First-principles data

Compound	Symmetry	Case	Method	Remark	Result	measured
ZnCd2STe2	I-4m2	-	PBEsol	-	calculated VBM–CBM gap 0.58 eV	-
hexagonal Ge2Pt3Sn	P6/mmm, hexagonal	-	HSE06	-	atomic volume 18.8 Å³/atom	-
Mn2CoZn	P4mm	at 10 GPa	PBEsol	doubtful; without LO-TO splitting	highest-frequency Γ mode without LO–TO splitting 290 cm-1	-
Mg3HfZr5N3	Cm	-	PET-OMAD-S (machine-learned potential)	-	formation energy per atom -1.01 eV per atom	-
monoclinic Al6HfTi3Zr2	C2/m, monoclinic	-	r2SCAN	-	Hf–neighbour distance averaged over the 12 closest atoms 2.912 angstrom; Zr–neighbour distance averaged over the 12 closest atoms 2.922 angstrom	-
TaFe2Rh	I4/mmm	on the lattice of CrFe2Rh	vdW-DF-cx+SOC	-	total magnetic moment per atom 0.30 Bohr magnetons per atom	-
monoclinic B2La2O4SSe	Cm, monoclinic	-	r2SCAN+D3(BJ)	-	average ε_∞ 3.646; static refractive index n(0) averaged over directions 1.909	-
rhombohedral HfPtSe6Sn	R3, rhombohedral	-	HSE06+D3(BJ)	-	frequency of the lowest Γ-point optical mode (negative values denote imaginary frequencies) 23.07 cm-1	-
rhombohedral ordered HgS0.25Se0.5Te0.25	R3m, rhombohedral	-	PET-OMat-S (machine-learned potential)	-	elastic stiffness coefficient c44 12.35 GPa; Poisson's ratio from the Hill-averaged bulk and shear moduli 0.344; speed of sound (longitudinal, polycrystalline) 2.787 km/s; v_t (polycrystal) 1.361 km/s; Debye characteristic temperature from elastic data 144.4 K	-
CsRbK2Br4	P2/m	on the lattice of CsRbK2Cl4	DSH	-	calculated VBM–CBM gap 7.79 eV	-
Rb3SbSe4	I-43m	-	HSE06	-	formation energy per atom -0.96 eV per atom	-
rhombohedral ordered In0.5Ga0.5P0.75Sb0.25	R3m, rhombohedral	-	LDA	doubtful: it includes the strain energy of another functional's geometry	formation energy per atom -0.19 eV per atom	-
tetragonal Al3Mo4	I4/mmm, tetragonal	-	r2SCAN	-	atomic volume 15.3 Å³/atom	-
tetragonal ordered Cd0.2Zn0.8S0.2Te0.8	I-4, tetragonal	-	PBEsol	-	elastic stiffness coefficient c13 42.34 GPa; elastic stiffness coefficient c33 72.42 GPa; elastic stiffness coefficient c44 30.98 GPa; Poisson's ratio from the Hill-averaged bulk and shear moduli 0.307; speed of sound (longitudinal, polycrystalline) 3.835 km/s; v_t (polycrystal) 2.022 km/s	-
orthorhombic CNTaW	Pmn21, orthorhombic	-	mBEEF	doubtful: it includes the strain energy of another functional's geometry	formation energy per atom -0.34 eV per atom	-
V2In3	C2/m	-	HSE12	-	mean density of states in a window of roughly ±0.2 eV centred on E_F 0.305 states/eV per atom	-
tetragonal Ba2OP2Pb2	I4/mmm, tetragonal	-	MACE-MPA-0 (machine-learned potential)	-	elastic stiffness coefficient c44 18.46 GPa; Poisson's ratio from the Hill-averaged bulk and shear moduli 0.298; speed of sound (longitudinal, polycrystalline) 3.596 km/s; v_t (polycrystal) 1.930 km/s; Debye characteristic temperature from elastic data 210.2 K	-
Sn4Pb2SiC	I-4	-	HSE06	-	formation energy per atom 0.45 eV per atom	-
BaHfSb2	C2/m	-	SevenNet-l3i5 (machine-learned potential)	-	atomic volume 32.4 Å³/atom	-
rhombohedral BaN2Ta	R-3m, rhombohedral	-	PBEsol	-	atomic volume 14.1 Å³/atom	-
cubic CaSiO3 perovskite	Pm-3m	+1.5% biaxial strain in the (110) plane	B1WC	-	atomic volume 9.2 Å³/atom	unstrained CaSiO3 (P-1): volume = 13.23 Å³/atom (diffraction)
TiTaPtAl5	Pmm2	-	HISS	-	mean density of states in a window of roughly ±0.2 eV centred on E_F 0.337 states/eV per atom	-
monoclinic CdHgSe3Zn	Cc, monoclinic	[010] axis strained uniaxially by +1%	Stillinger-Weber (force field)	-	frequency of the lowest Γ-point optical mode (negative values denote imaginary frequencies) 59.85 cm-1	-
tetragonal CoMo4Nb3	P4/mmm, tetragonal	-	r2SCAN+rVV10	-	atomic volume 15.8 Å³/atom	-
tetragonal AsB2P	P-4m2, tetragonal	-	PBEsol	-	frequency of the lowest Γ-point optical mode (negative values denote imaginary frequencies) 245.0 cm-1	-
orthorhombic Ca6In3Ni2Pd	Cmmm, orthorhombic	-	r2SCAN	-	atomic volume 24.2 Å³/atom	-
tetragonal ordered TaTiGe0.5Si0.5	P4mm, tetragonal	-	SCAN	doubtful: it includes the strain energy of another functional's geometry	formation energy per atom -0.51 eV per atom	-
monoclinic Ag2SSe3SiZn	Cm, monoclinic	-1.6% (100) biaxial strain	PBEsol	-	strain-induced change in total energy 3.631 meV atom⁻¹; average in-plane stress (tensile positive) -1.566 GPa	-
tetragonal In5Mg2Ni4Sn	P-42m, tetragonal	-	HISS	-	calculated VBM–CBM gap 0.00 eV	-
RbMgBi	P4/nmm	-1.5% biaxial strain in the (110) plane	LDA	-	frequency of the lowest Γ-point optical mode (negative values denote imaginary frequencies) 51.88 cm-1	-
monoclinic Au2CuIn2Sn	C2, monoclinic	-	AM05	-	mean density of states in a window of roughly ±0.2 eV centred on E_F 0.350 states/eV per atom	-
cubic CdNiPbRu	F-43m, cubic	-	LAK	-	mean density of states in a window of roughly ±0.2 eV centred on E_F 0.694 states/eV per atom; ⟨v_F⟩ 3.649 10⁵ m/s	-